formula  space group  system  observed  theory  remark  result
Mg4Pd3Zn  R-3m, no. 166  -  -  r2SCAN meta-GGA  -  DOS within ~0.2 eV of EF 0.337 states/eV per atom
CrO6Sn2  P42/mnm, no. 136  uniaxial [110] strain of -0.8%  -  DFT-LDA  -  net magnetization 0.22 μB per atom
SiGeO4  I-4  -  -  rigid-ion Morse (force field)  doubtful  mean atomic volume 18.9 Å³ per atom
Br5Cs2In  P4/mmm, no. 123  -  -  HSE06 hybrid DFT  -  calculated direct gap Eg,dir 3.095 eV
CrMo2Si6  C222, no. 21  -  -  BEEF-vdW  -  formation energy from the elements -0.40 eV/atom
CoGeMnV  P4mm, no. 99  -  -  MACE-MPA-0 (machine-learned potential)  without LO-TO splitting  ω_max(Γ) 317 cm^-1
AgNi3SbSn2  Cm, no. 8  biaxial ε∥ = -1.5%, (100) plane  -  HISS  -  calculated bandgap 0.00 eV
RbSbSeTe  R3m, no. 160  -  -  HSE06 hybrid DFT  -  calculated bandgap 1.26 eV
BaI4V  P2/m, no. 10  uud state  -  DFT-LDA  -  calculated bandgap 0.75 eV
N4Rb2TiW  I-4, no. 82  -  -  PBEsol0+SOC  -  mean atomic volume 18.0 Å³ per atom
CoLiSiZr  F-43m, no. 216  lattice parameters set to LiZrIrSi values  -  HSE06 hybrid DFT  -  calculated bandgap 1.59 eV
Ba2MnGa2O6  R-3m  -  -  HSE06 hybrid DFT  -  maximum local spin moment 3.083 μ_B
LiSe3Ta  R3c, no. 161  -  -  DFT (PBEsol)  -  C13 37.92 GPa; C33 94.99 GPa; C44 14.69 GPa; Poisson's ratio (Voigt–Reuss–Hill average) 0.322; longitudinal wave speed cL in a polycrystal 3.490 km/s; shear sound speed (polycrystalline) 1.789 km/s
C8H8N2O2  C2/c, no. 15  -  a = 10.186, b = 11.051, c = 7.654 Å (133 K, on the paper's own axes)  r2SCAN+D3(BJ)  doubtful  lattice parameter a 9.954 angstrom; cell parameter along the b axis 10.89 angstrom
Au5F8In  R-3m, no. 166  -  -  DFT (PBEsol)  -  DOS within ~0.4 eV of EF 0.689 states/eV per atom
V2AlC MAX phase  P63/mmc  -  -  DFT-LDA  doubtful: the average over energy may be far from the value at the Fermi level itself, and can even change the other way  DOS within ~0.2 eV of EF 0.553 states/eV per atom